KMnSb (P4/nmm): calculated and measured properties

Volume: lab: 29.00 Å³/atom (diffraction) | calculated: DFT-PBEsol 27.59 Å³/atom; r²SCAN+rVV10 28.94 Å³/atom; PBE+U 31.47 Å³/atom; SCAN 29.12 Å³/atom; DFT-PBE 29.28 Å³/atom; PET-OMat-S (machine-learned potential) 30.9 Å³/atom; DFT (r2SCAN) 29.63 Å³/atom
Lattice constant a: lab: 4.629 Å (diffraction); 4.648 Å (295 K, neutron powder diffraction) | calculated: DFT-PBEsol 4.495 Å
Lattice constant c: lab: 8.121 Å (powder, 11 K, neutron diffraction); 8.147 Å (295 K, neutron powder diffraction) | calculated: DFT-PBEsol 8.184 Å